DFT results

With HSE06 hybrid DFT, we obtain for the (110) surface plane of CaSr8 (space group I4/mmm) (17.6 Å film) (remark: doubtful: it includes the strain energy of another functional's geometry) a surface energy of 0.35 J/m².

With DFT (PBEsol), we obtain for the (100) surface plane of B2CCo2Tm (space group I4/mmm) (6.9 Å film) a net moment of 0.39 μB per atom.

Calculations on Rh5ScTi4 (space group P4/mmm) with DFT (PBEsol) yield an elastic constant C33 of 254.7 GPa, an elastic constant C44 of 60.23 GPa, a Poisson's ratio (Hill average) of 0.367, a longitudinal speed of sound in a polycrystal of 5.615 km/s, a transverse speed of sound in a polycrystal of 2.571 km/s and an elastic Debye temperature of 351.2 K.

Calculations on the (110) surface of MgHfZrPd (space group P4mm) (13.8 Å film) with r2SCAN meta-GGA yield a work function of 3.90 eV.

With r2SCAN meta-GGA, we obtain for Cu_{Fe} in Br4FeLi2 (space group Cmmm) (1 in 4) a lattice constant a of 7.814 Å, a lattice constant b of 10.72 Å, a lattice constant c of 3.872 Å, a mean distance from the doped site to its 6 nearest neighbours of 2.652 Å and a change in volume per atom of -0.379 %.

Calculations on Ru substituting for Nb in fergusonite LaNbO4 (space group C2/c) (25% Ru) with B3PW91 yield a calculated gap between filled and empty levels of 2.104 eV, a net spin moment of the cell of 1 μB and a largest spin moment on one atom of 0.667 μB.

With HSE06 hybrid DFT, we obtain for Br_{O} in delafossite AgAlO2 (space group R-3m) (1 in 14) a calculated widest gap near the Fermi level of 1.996 eV and a calculated gap between filled and empty levels of 0.000 eV. In experiments on undoped AgAlO2 (R-3m), the optical gap is 3.6 eV (powder, diffuse reflectance).

Calculations on a neutral Pt vacancy in Fe3PtNi4 (space group R-3m) (32-atom cell, from the pure elements) with DFT (PBEsol) yield a defect formation energy of 2.58 eV.

Calculations on MgGaAlSe2STe (space group P1) with HSE06 hybrid DFT yield a mean distance from S to its 3 nearest neighbours of 2.350 Å.

Calculations on CuFe4Hf5 (space group P4/mmm) with r2SCAN meta-GGA yield a volume of 15.5 Å³ per atom.

Calculations on the (010) surface plane of Ag2Cu3In (space group Cm) (7.6 Å film) with SevenNet-l3i5 (machine-learned potential) yield a surface energy of 0.92 J/m².

With rVV10, we obtain for a 2D sheet of CaGe2P2 (space group R-3m) (1 layer) an energy of formation of -0.38 eV per atom.

With r²SCAN+rVV10, we obtain for Sb_{Sn} (6-fold site) in CuMn2Sn2 (space group P2/c) (1 in 12) (remark: doubtful: it includes the strain energy of another functional's geometry) a substitution energy of -0.10 eV.

Calculations on the (010) surface plane of wolframite NiO4W (11.2 Å film) with DFT (PBEsol) (remark: not the ground state) yield a largest spin moment on one atom of 1.538 μB.

Calculations on the (11-20) surface of CdZn2S3 (space group R3m) (7.8 Å film) with HISS (remark: doubtful: it includes the strain energy of another functional's geometry) yield a surface energy of 0.41 J/m².

Calculations on Co8Cu (space group I4/mmm) with SevenNet-l3i5 (machine-learned potential) yield a bulk modulus of 161 GPa.

Calculations on a 2D sheet of ClH2HgN (space group Pmma) (2 layers) with sX-LDA yield an electron affinity of 6.59 eV.

Calculations on ordered HfTe1.25S0.75 (space group Cm) with PET-MAD-S 1.6 (machine-learned potential) (remark: doubtful: it includes the strain energy of another functional's geometry) yield an energy of mixing from HfS2 and HfTe2 in the P-3m1 structure of 16.65 meV/atom.

Calculations on neutral Ca_{Al} (site 1 of 5) in AgAl7Ca2 (space group P4mm) (40-atom cell, from the pure elements) with HSE06 hybrid DFT (remark: doubtful: it includes the strain energy of another functional's geometry) yield a defect formation energy of 2.28 eV.

Calculations on neutral Bi_{Mo} in BiF6Mo (space group R-3) (32-atom cell, from the pure elements) with DFT-LDA (remark: doubtful: it includes the strain energy of another functional's geometry) yield a defect formation energy of -0.40 eV.

Calculations on K2Sn4SeS7 (space group P1) with HSE06 hybrid DFT yield an energy of formation of -0.69 eV per atom.

With r²SCAN+D3(BJ), we obtain for CdSeTe4Zn4 (space group Imm2) an energy of formation of -0.58 eV per atom.

With DD-RSH-CAM, we obtain for O3SrZr (space group Pnma) a calculated widest gap near the Fermi level of 6.590 eV and a calculated gap between filled and empty levels of 6.590 eV.

With DFT (PBEsol), we obtain for the (100) surface of CoAg3Cu2 (space group C2/m) (4.1 Å film) a work function of 4.51 eV.

Calculations on Lu2PdPtSi2 (space group Pc) with PET-MAD-S 1.6 (machine-learned potential) yield a transverse speed of sound in a polycrystal of 1.849 km/s and an elastic Debye temperature of 232.5 K.

With HSE06 hybrid DFT, we obtain for the (11-20) surface plane of Al2CuNi2 (space group R3m) (5.3 Å film) (remark: doubtful: it includes the strain energy of another functional's geometry) a surface energy of 1.61 J/m².

With PET-MAD-S 1.6 (machine-learned potential), we obtain for Hf5RhSb2 (space group I4/mcm) a bulk modulus of 121 GPa.

Calculations on the (110) surface plane of HfScZn2 (space group P4/mmm) (6.9 Å film) with r²SCAN+SOC yield a calculated band gap of 0.00 eV.

Calculations on neutral Pb_{Se} (next to 3 Pb) in a sheet of PbSe2Sn (36-atom cell, from the pure elements) with HSE06 hybrid DFT (remark: doubtful: it includes the strain energy of another functional's geometry) yield a defect formation energy of 1.94 eV.

With HSE06 hybrid DFT, we obtain for neutral Cd_{Hg} in CdHgSe4Zn2 (space group P1) (32-atom cell) a calculated widest gap near the Fermi level of 1.325 eV and a calculated gap between filled and empty levels of 1.325 eV.

With HISS, we obtain for neutral V_{Nb} in a sheet of InNbO3 (30-atom cell) a calculated widest gap near the Fermi level of 2.342 eV, a calculated gap between filled and empty levels of 2.342 eV and a net spin moment of the cell of 1 μB.

With HSE06 hybrid DFT, we obtain for the (010) surface plane of ordered Ta0.5Nb0.5W3 (space group Imm2) (11.2 Å film) (remark: doubtful: it includes the strain energy of another functional's geometry) a surface energy of 3.51 J/m².